First-principles data

AlNbTiC (space group P6_3mc, #186)
functional: PBEsol
density of states within about 0.4 eV of the Fermi level: 0.350 states/eV per atom
energy relative to the P-3m1 order: -22.03 meV/atom

Ga3As2Sb (space group P3m1, #156)
functional: MACE-MPA-0 (machine-learned potential)
bulk modulus: 52 GPa

Al2KRbBr8 (space group Cmmm, #65)
functional: PBEsol
energy of formation: -1.4 eV per atom

Na2GeO3 (sodium germanate) (space group Cmc2_1, #36)
functional: PBEsol
hole mass (harmonic mean over directions): 3.314 m_e

BiHfBaNaO6 (space group F-43m, #216)
functional: PBE
computed band gap: 1.2 eV

InAl2AsBi2 (space group Cm, #8), at the lattice parameters of InAl2AsSb2
functional: r2SCAN
remark: doubtful: the gap is so narrow that the bands may be crossed or inverted
computed smallest direct gap: 0.119 eV

ZnHg6S7 (space group I-4m2, #119), P = 0.5 GPa
functional: Stillinger-Weber (force field)
volume: 24 Å³ per atom

layered LiCrO2 (space group R-3m)
functional: PBE
remark: not the ground state
computed band gap: 1.2 eV

CaCu5 (space group F-43m)
functional: PBEsol
volume: 14 Å³ per atom

hexagonal molybdenum phosphide
functional: WC
density of states within about 0.2 eV of the Fermi level: 0.389 states/eV per atom
mean Fermi velocity: 6.242 10⁵ m/s

PtSeTe (space group P3m1, #156), P = 1.5 GPa
functional: vdW-DF2
remark: doubtful: it relaxed to a cell whose proportions differ from the given one's by over 8%
lowest optical phonon at the zone centre (negative if imaginary): 110.3 cm⁻¹

In2Y3N5 (space group R-3m, #166)
functional: PBEsol
volume: 14 Å³ per atom

CuGaO2 (space group P3m1)
functional: SevenNet-0 (machine-learned potential)
volume: 12 Å³ per atom
observed: CuGaO2 (R-3m): volume 11.32 Å³/atom (diffraction)

CdHgSSe (space group P3m1)
functional: B3LYP
computed band gap: 1.0 eV

Sn3Mg2S4Se (space group Imm2, #44)
functional: PET-OMat-S (machine-learned potential)
remark: without LO-TO splitting
top optical phonon: 281 cm⁻¹

ZrCo2Si2 (space group I4/mmm, #139), biaxial ε∥ = -2%, (001) plane
functional: r2SCAN
density of states within about 0.2 eV of the Fermi level: 0.403 states/eV per atom

Al4P3As (space group R3m, #160), [11-20] axis strained uniaxially by +1%
functional: PBEsol
lattice constant c: 76.38 Å
density: 2.706 g/cm³
mean distance to the nearest neighbour: 2.378 Å
shortest distance from Al to its first shell of neighbours: 2.369 Å
longest distance from Al to its first shell of neighbours: 2.454 Å
mean transverse strain: -0.265 %

NaI (space group Fm-3m)
functional: PBE
computed smallest direct gap: 3.781 eV
observed: band gap 5.9 eV (rock salt, mostly low-temperature values)

ZrTiS4 (space group P3m1, #156), [11-20] axis strained uniaxially by -0.75%
functional: PET-MAD-S 1.6+D3(BJ) (machine-learned potential)
lowest optical phonon at the zone centre (negative if imaginary): 22.23 cm⁻¹

Pb2Fe2Lu (space group I4/mmm, #139)
functional: SevenNet-0 (machine-learned potential)
remark: doubtful: it relaxed to a cell whose proportions differ from the given one's by over 8%
elastic constant C44: 40.83 GPa

Cu2MgSiTe4 (space group I-4, #82)
functional: PBE
volume: 29 Å³ per atom

AlCo2Nb (space group P4/mmm, #123)
functional: PBEsol
remark: doubtful
elastic Debye temperature: 400.9 K

MnPdSb (space group F-43m, #216), at the lattice parameters of NiMnSb
functional: PBEsol
mean distance to the nearest neighbour: 2.520 Å
mean distance from the Pd site to its 8 nearest neighbours: 2.520 Å

NbCoCu (space group Imma), -1.2% uniaxial strain along [001]
functional: r2SCAN
longest distance from Nb to its first shell of neighbours: 2.978 Å
mean transverse strain: 0.487 %